We ran PBEsol on MgAl2O4 (Imma) (on the lattice of MgGa2O4) and found that its calculated Eg (direct) is 3.911 eV. When TiSrO3 (No. 221) (fixed SrFeO3 cell) is calculated with PBE+U, the calculated Eg (direct) is 2.234 eV. When unstrained TiSrO3 (Pm-3m) is measured, the smallest direct gap is 3.74 eV (photoelectrolysis quantum efficiency). When Zr3Si3N8 (No. 174) (biaxially strained by +1.6% in the (0001) plane) is calculated with HSE06@PBE, the calculated Eg (direct) is 3.319 eV. We ran GW (G0W0@PBE) on Ca3SiSe (No. 156) and found that its calculated Eg (direct) is 1.661 eV. When HfSiC2 (No. 186) is calculated with HSE06, the calculated Eg (direct) is 1.744 eV. When SnCdNa2Se4 (No. 12) (biaxially strained by -2.25% in the (010) plane) is calculated with HSE06, the calculated Eg (direct) is 1.270 eV. When Ti2BiKO6 (No. 225) (pressurized to 2 GPa) is calculated with r2SCAN, the calculated Eg (direct) is 2.218 eV. In experiments on K0.5Bi0.5TiO3 (alloy, P4mm) at ambient pressure, the optical gap is 3.01 eV (ceramic, direct, (αhν)^2 plot, UV-visible Tauc plot). When Sc4AlN5 (C2/m) is calculated with PBEsol (remark: doubtful: the gap is so narrow that the bands may be crossed or inverted), the calculated Eg (direct) is 1.248 eV. When In2GeSiO7 (Cm) (-1% biaxial strain in the (010) plane) is calculated with HSE06@PBE, the calculated Eg (direct) is 4.368 eV. We ran LDA on Sr4Cl5F3 (No. 215) and found that its calculated Eg (direct) is 4.764 eV. When InGe2SbTe5 (No. 156) is calculated with rev-vdW-DF2 (remark: doubtful: the gap is so narrow that the bands may be crossed or inverted), the calculated Eg (direct) is 0.491 eV. We ran HSE06@PBE on CsBrF (No. 139) (biaxially strained by +1.5% in the (001) plane) and found that its calculated Eg (direct) is 3.946 eV. We ran HSE06@PBE on SiO2 (No. 9) (shear strain of +1.2% between the [100] and [010] directions) and found that its calculated Eg (direct) is 7.426 eV. In the lab, unstrained SiO2 (P42/mnm) shows an optical gap of 8.75 eV (single crystal, 290 K, optical absorption threshold). When Na2KCl3 (No. 71) is calculated with PBE, the calculated Eg (direct) is 4.864 eV. We ran PBE on AlYN2 (No. 166) (fixed InAlN2 cell) and found that its calculated Eg (direct) is 1.777 eV. We ran HSE06 on InN and found that its calculated Eg (direct) is 0.709 eV. In experiments on InN (P63mc), the band gap is 0.68 eV (300 K, direct).